DFT results

Calculations on KNbO3 (P4mm) (-1.5% uniaxial strain along [001]) with rSCAN yield a strain energy per atom of 1.109 meV per atom and an applied uniaxial stress (σ > 0 for tension) of -1.716 GPa.

With r2SCAN, we obtain for TiCoSi (P-62m) (+1.2% uniaxial strain along [11-20]) (remark: without LO-TO splitting) a maximum zone-center phonon frequency (no LO-TO splitting) of 453 cm^-1.

With HSE06, we obtain for ZrSnTe4 (I-4) a theoretical minimum direct energy gap of 1.155 eV.

Calculations on Nb4S3Se5 (P3m1) (+2.4% uniaxial strain along [1-100], other dimensions held) with HISS yield a theoretical Eg of 0.00 eV.

Calculations on HfTiCu (I4mm) (+3% uniaxial strain along [100]) with HSE06 yield a theoretical Eg of 0.00 eV.

With PET-OMat-S (machine-learned potential), we obtain for MgZr3Ir2NiAl2 (Amm2) a V/N of 17.4 Å³ per atom.

With rigid-ion Morse (force field), we obtain for CaNi2Sn2O7 (I4/mmm) (remark: not the ground state) a lowest zone-center optical phonon frequency (negative if imaginary) of -27.70 cm^-1.

As measured, Pd2Si (P-62m) has a volume of 13.94 Å³/atom (diffraction). Calculations on Pd2Si (Fm-3m) with MACE-MPA-0 (machine-learned potential) yield a V/N of 15.7 Å³ per atom.

With PBEsol, we obtain for NaLiZnSeS (Cm) an electron effective mass of 0.17 m₀.

Calculations on Ta8Si3C (P-3m1) with r²SCAN+SOC yield a V/N of 16.7 Å³ per atom.

Calculations on Al2WO6 (P-31m) (at 2.5 GPa) with r2SCAN yield a lattice constant a of 4.741 Å, a lattice parameter c of 4.261 Å, a density ρ of 6.684 g/cc, an average nearest-neighbour interatomic distance of 1.891 Å, a minimum first-shell coordination distance d_min of W of 1.922 Å and a longest W bond length in the first coordination shell of 1.922 Å.

With PET-OMat-S (machine-learned potential), we obtain for BaTa2P2 (I4/mmm) (remark: without LO-TO splitting) a maximum zone-center phonon frequency (no LO-TO splitting) of 304 cm^-1.

With BEEF-vdW, we obtain for AcSCl (F-43m) (+0.5% biaxial strain in the (111) plane) a lowest zone-center optical phonon frequency (negative if imaginary) of 140.8 cm^-1.

Calculations on Na2RbPS4 (I-42m) with r2SCAN yield a lattice constant a of 7.039 Å, a lattice parameter c of 8.364 Å, a density ρ of 2.329 g/cc and an average nearest-neighbour interatomic distance of 2.411 Å.

With PBEsol, we obtain for Ru2AlSn (P4/mmm) a polycrystalline P-wave velocity of 6.102 km/s, an isotropic aggregate VS of 3.393 km/s and a θD^el of 459.2 K.

With PET-OMAD-S (machine-learned potential), we obtain for SrAgSCl (P4/nmm) a ΔHf of -1.42 eV per atom.

With HSE06, we obtain for CoHgC4N4Se3S (P1) a net magnetic moment μ of 0.21 μB/atom.

Calculations on Li2CaOTe (P4/mmm) with PBEsol yield a theoretical minimum direct energy gap of 1.961 eV.

With r2SCAN, we obtain for VPtGa2 (P4/mmm) a ΔHf of -0.36 eV per atom.

When ScAuSn (F-43m) at ambient pressure is measured, the thermal conductivity is 11 W/(m K) (polycrystal, 295 K, less the electrons' part, flash diffusivity with Dulong-Petit heat capacity). Calculations on half-Heusler ScAuSn (at 1.5 GPa) with PBEsol yield a lowest zone-center optical phonon frequency (negative if imaginary) of 157.7 cm^-1, a mean κ_lat (T = 300 K) of 12.44 W/(m K) and an isotropic average of the lattice thermal conductivity tensor at room temperature in the absence of isotopic disorder of 12.56 W/(m K).

Calculations on Sc4As3Sb (Cmmm) with LDA yield a V/N of 20.3 Å³ per atom.

With AFQMC, we obtain for AlGaO2 (Cc) a cohesive energy (E_coh) of 5.254 eV per atom.

Calculations on In2AlN3 (P-3m1) (-2.4% biaxial strain in the (0001) plane) with HSE06 yield a theoretical minimum direct energy gap of 2.436 eV.

With DD-RSH-CAM, we obtain for HgCdS2 (Cm) a theoretical minimum direct energy gap of 1.456 eV.

Calculations on ScYO2 (R-3m) with r2SCAN (remark: without LO-TO splitting) yield a maximum zone-center phonon frequency (no LO-TO splitting) of 614 cm^-1.

With PET-OMat-S (machine-learned potential), we obtain for Ag2ZnGeS4 (Pc) a V/N of 22.1 Å³ per atom.

With HSE06, we obtain for HfZrCo2Zn (Imm2) (+0.75% uniaxial strain along [010]) a V/N of 15.4 Å³ per atom.

With MACE-MPA-0 (machine-learned potential), we obtain for Ni4CdSb (C2/m) a V/N of 13.9 Å³ per atom.

Calculations on K2InBiI6 (R3) with r2SCAN yield an electron effective mass of 0.36 m₀.

With HSE06, we obtain for SrZnO2 (Cmcm) (on the lattice of BaZnO2) an average nearest-neighbour interatomic distance of 2.199 Å and a Sr-site bond length averaged over the 6 nearest neighbours of 2.719 Å.

With WC, we obtain for AgIn2S3I (Cm) (remark: doubtful: it includes the strain energy of another functional's geometry) a ΔHf of -0.48 eV per atom.

Calculations on LaMnRuP2 (I-4m2) with PBEsol yield a theoretical Eg of 0.00 eV.